First-principles data

Formula & Space group & Theory & Result & measured \\
\hline
tetragonal Sc2Mg & I4/mmm & r²SCAN & local magnetic moment on Sc 0.38 μ_B & - \\
Ti4GeN3 & P63/mmc & r²SCAN & C11 400 GPa; C12 136 GPa; C13 142 GPa; C33 387 GPa; C44 157 GPa & - \\
rhombohedral Y3S2 & R-3m & r²SCAN & imaginary part of the interband dielectric function at 3 eV 4.0; imaginary part of the interband dielectric function at 5 eV 4.0 & - \\
rhombohedral Ti2V(PO4)3 & R-3c & r2SCAN+U shifted to the HSE06 gap & n_∞ 2.98; ε_∞ 8.89; refractive index at a wavelength of 589 nm 1.83; long-wavelength refractive-index anisotropy 2.516; optical birefringence at 589 nm 0.223; direct absorption onset at α = 1 μm⁻¹ 0.41 eV & - \\
monoclinic Ba4InI2Br & P2/m & r2SCAN+rVV10 & average Bader volume of Ba 32.7 Å³; average Bader volume of In 60.4 Å³; average Bader volume of I 53.7 Å³; average Bader volume of Br 41.7 Å³ & - \\
tetragonal ordered Cd0.5Zn0.5Se2C2N2 & I-4 & r2SCAN shifted to the HSE06 gap & ordinary index n_o at 589 nm (E ⊥ c) 2.05; c-axis refractive index at 589 nm 1.94 & - \\
trigonal KAgCeBr6 & P-31c & r2SCAN+rVV10 & E_form -1.51 eV per atom & - \\
tetragonal ordered YCu2Ge1.5Si0.5 & P-4m2 & r²SCAN & Ge 4p orbital occupancy per atom 3.3; germanium 4p band centre (filled states only, Fermi level at zero) -3.46 eV; Si 3p orbital occupancy per atom 3.0; silicon 3p band centre (filled states only, Fermi level at zero) -3.93 eV & - \\
orthorhombic SrNiIn4 & Cmcm & r²SCAN & rigidity modulus 31.4 GPa; Young modulus 79.4 GPa; negative ratio of transverse to axial strain 0.26; D_calc 7.14 g/cm³; bulk modulus B 56.1 GPa; elastic anisotropy index Aᵁ 0.32 & - \\
orthorhombic YSc4Se6 & Cmcm & r²SCAN & E_form -1.95 eV per atom & - \\
Y4RhPd3 & Pmm2 & r²SCAN & absorption cross section per unit volume of a small sphere in water from 400 to 700 nm 19 μm²/μm³; absorption cross section per unit volume of a small sphere in water from 700 to 1350 nm 6.4 μm²/μm³ & - \\
monoclinic CsMnS2 & C2/m & r2SCAN+rVV10 & E_form -1.19 eV per atom & - \\
orthorhombic Rh5Ga2Si & Pbam & r²SCAN & V_zz(Ga) 5.31 ×10²¹ V/m²; EFG asymmetry (Ga) 0.20; magnitude of C_Q(Ga) 22.0 MHz; highest nuclear quadrupole resonance frequency of gallium 11.1 MHz; V_zz(Si) 2.62 ×10²¹ V/m²; EFG asymmetry (Si) 0.60 & - \\
Ti5ZnBi3 & P63/mcm & r²SCAN & average Bader volume of Ti 12.7 Å³; average Bader volume of Zn 18.5 Å³; average Bader volume of Bi 29.4 Å³ & - \\
triclinic AgTeI3 & P1 & r2SCAN+rVV10 & average Bader charge of Ag 0.36 e; average Bader charge of Te 0.40 e; average Bader charge of I -0.25 e & - \\
rhombohedral KRuF6 & R-3m & r²SCAN & nearest-neighbour Ru–F distance 1.87 angstrom; nearest-neighbour K–F distance 2.84 angstrom & - \\
C19H14Cl2O3 & P21 & r²SCAN & r²SCAN bandgap excluding SOC 3.46 eV & - \\
monoclinic ThB2O5 & C2/c & r²SCAN & Th 6d orbital occupancy per atom 1.3; occupied Th 6d band center relative to the valence band maximum -3.30 eV; Th 5f orbital occupancy per atom 0.6; occupied Th 5f band center relative to the valence band maximum -2.18 eV; B 2p orbital occupancy per atom 1.0; occupied B 2p band center relative to the valence band maximum -4.41 eV & - \\
orthorhombic Y2Rh5B4 & Fmmm & r²SCAN & absorption cross section per unit volume of a small sphere in water from 400 to 700 nm 18 μm²/μm³; absorption cross section per unit volume of a small sphere in water from 700 to 1350 nm 4.4 μm²/μm³ & - \\
tetragonal Sr2Rh4ZnSb3 & P-4m2 & r²SCAN & real dielectric function ε_1(633 nm) -0.97; imaginary part of the dielectric function at 633 nm 16 & - \\
CaMg6Zn6 & Immm & r²SCAN & imaginary part of the interband dielectric function at 0.5 eV 120; imaginary part of the interband dielectric function at 0.75 eV 74; imaginary part of the interband dielectric function at 1 eV 55; imaginary part of the interband dielectric function at 1.25 eV 42; imaginary part of the interband dielectric function at 1.5 eV 40; imaginary part of the interband dielectric function at 2 eV 20 & - \\
monoclinic ZrV2O6 & Cm & r2SCAN+U & electron effective mass m_n* (density of states) 7.0 m_e; N_C (300 K) 4.6e+20 per cm³; ΔE to next CB (same spin) 0.17 eV; m_h* 22 m_e; m_h* (DOS) 18 m_e; effective DOS N_v (T = 300 K) 2e+21 per cm³ & - \\
cubic VCrMnIr & F-43m & r²SCAN & volume 13.6 Å³/atom & - \\
Zr6ZnGa5 & Immm & r²SCAN & imaginary part of the interband dielectric function at 3 eV 17; imaginary part of the interband dielectric function at 5 eV 10 & - \\
orthorhombic Zr2PtN & Cmcm & r²SCAN & resistivity–mean free path product along the worst axis 19.4 ×10⁻¹⁶ Ω m² & - \\
triclinic Rh4IrPt5 & P-1 & r²SCAN & electronic DOS at the Fermi energy 1.49 per eV per atom & - \\
triclinic Mg3In2Ga2 & P-1 & r²SCAN & V_zz(In) 6.25 ×10²¹ V/m²; EFG asymmetry (In) 0.75; magnitude of C_Q(In) 117 MHz; highest nuclear quadrupole resonance frequency of indium 18.5 MHz; V_zz(Ga) -5.60 ×10²¹ V/m²; EFG asymmetry (Ga) 0.75 & - \\
tetragonal TbScSb & P4/nmm & r2SCAN+rVV10 & magnetic moment at the scandium sites with 4f moments omitted 0.27 μ_B & - \\
triclinic C4H12FeN10S4 & P-1 & r2SCAN+rVV10 & volume 10.6 Å³/atom & volume = 11.52 Å³/atom (273 K, diffraction) \\
trigonal RbGdMo2O8 & P-3m1 & r²SCAN & Mo 4d orbital occupancy per atom 3.4; occupied Mo 4d band center relative to the valence band maximum -3.18 eV; O 2p orbital occupancy per atom 4.8; occupied O 2p band center relative to the valence band maximum -1.48 eV & - \\
monoclinic C12H16S2 & Pc & r2SCAN+rVV10 & nearest-neighbour C–H distance 1.09 angstrom; nearest-neighbour C–C distance 1.21 angstrom; nearest-neighbour C–S distance 1.67 angstrom & - \\
HfTiW & Imma & r²SCAN & Hf 5d orbital occupancy per atom 3.0; hafnium 5d band centre (filled states only, Fermi level at zero) -1.20 eV; Ti 3d orbital occupancy per atom 2.9; titanium 3d band centre (filled states only, Fermi level at zero) -1.17 eV; W 5d orbital occupancy per atom 5.2; tungsten 5d band centre (filled states only, Fermi level at zero) -1.72 eV & - \\